CoNi3Si2 (Pmc21, #26) by DFT-PBEsol -> mean atomic volume 10.6 Å³/atom
LiHgB2C2 (P-3m1, #164) by PET-OMat-S (machine-learned potential) -> mean atomic volume 10.6 Å³/atom
Sc2YAlSb4 (Pmmm, #47), pressure: 5 GPa by SCAN -> mean atomic volume 24.3 Å³/atom
Ti3Ni3Ga2B (Amm2) by DFT-PBEsol -> mean atomic volume 12.6 Å³/atom
WSe3 (tungsten triselenide) (P4/ncc, #130) by DFT-r2SCAN -> mean atomic volume 30.1 Å³/atom
O3-nickel dioxide, input structure in space group R-3m by DFT (LDA) -> mean atomic volume 10.3 Å³/atom
Hf2ZrTiN4 (Cmmm, #65), pressure: 2 GPa by PET-MAD-S 1.6 (machine-learned potential) -> mean atomic volume 11.2 Å³/atom
Zn2SSe (P3m1, #156) by DFT-PBEsol -> mean atomic volume 20.8 Å³/atom
BP (boron phosphide) (P63/mmc, #194) by GFN1-xTB (tight binding) -> mean atomic volume 15.7 Å³/atom; vs experiment: BP (F-43m): volume = 11.77 Å³/atom (diffraction)
HfTiGeSi3 (C2, #5) by rev-vdW-DF2 -> mean atomic volume 15.8 Å³/atom
PtPdSi (F-43m, #216) by DFT-PBE -> mean atomic volume 15.7 Å³/atom
monoclinic selenium (P21/c, #14) by PET-OMat-S+D3(BJ) (machine-learned potential) -> mean atomic volume 29.6 Å³/atom; vs experiment: volume = 29.81 Å³/atom (299 K, diffraction)
Sb4S3Te3 (C2/m, #12), -2.4% strain applied along the [001] axis by DFT (LDA) -> mean atomic volume 27.7 Å³/atom
C15b ZrNi5, -1.6% (111) biaxial strain by PET-OMat-S (machine-learned potential) -> mean atomic volume 12.2 Å³/atom
TaZr2C3 (I4/mmm, #139) by PET-OMat-S (machine-learned potential) -> mean atomic volume 12.4 Å³/atom
Pd3Au3Sn2 (R-3m, #166) by DFT-PBE -> mean atomic volume 18.1 Å³/atom
CuAuBrI (Pmm2), at 3 GPa by PET-OMAD-S (machine-learned potential) -> mean atomic volume 25.7 Å³/atom
Bi3SbTe6 (R3m, #160), -2% (0001) biaxial strain by PBE+D3(BJ) -> mean atomic volume 32.4 Å³/atom
SnGeO4 (Pnc2, #30), +1.5% (001) biaxial strain by DFT-PBEsol -> mean atomic volume 10.8 Å³/atom
BaCaZr2O6 (P4/mmm, #123), P4/mmm configuration 2 prior to optimization by DFT-PBEsol -> mean atomic volume 14.2 Å³/atom
rutile-type ZrO2 (P42/mnm) by DFT-PBE -> mean atomic volume 13.1 Å³/atom; vs experiment: ZrO2 (P21/c): volume = 11.73 Å³/atom (298 K, diffraction)
PtNi3Ge4 (Cmmm, #65), pressure: 2 GPa by PET-OMat-S (machine-learned potential) -> mean atomic volume 13.8 Å³/atom
KScHf2O6 (P4/mmm) by DFT-r2SCAN -> mean atomic volume 13.1 Å³/atom
Lu2Zn17 (R-3m, #166) by SevenNet-0 (machine-learned potential) -> mean atomic volume 15.9 Å³/atom; vs experiment: volume = 15.85 Å³/atom (diffraction)
ZnHgS2 (P3m1, #156) by Stillinger-Weber (force field) -> mean atomic volume 22.3 Å³/atom
CSi3 (P-4m2, #115) by GFN1-xTB (tight binding) -> mean atomic volume 16.0 Å³/atom
Ca3GaN3 (P4/mmm) by DFT-PBEsol -> mean atomic volume 15.8 Å³/atom
Ti2IrNi (Fm-3m) by DFT-PBEsol -> mean atomic volume 13.9 Å³/atom
Ag7Cd (Cmmm), +2% biaxial strain in the (010) plane by DFT (LDA) -> mean atomic volume 16.6 Å³/atom
Ag2CuAl (P4/mmm, #123) by MACE-MPA-0 (machine-learned potential) -> mean atomic volume 15.6 Å³/atom
ScVAlC (P-6m2, #187), -2% strain applied along the [11-20] axis by PET-OMat-S (machine-learned potential) -> mean atomic volume 14.2 Å³/atom
MnTe (manganese(II) telluride) (P63/mmc, #194), +1.5% (11-20) biaxial strain by DFT (LDA) -> mean atomic volume 21.9 Å³/atom; vs experiment: unstrained MnTe (Fm-3m): volume = 26.73 Å³/atom (diffraction)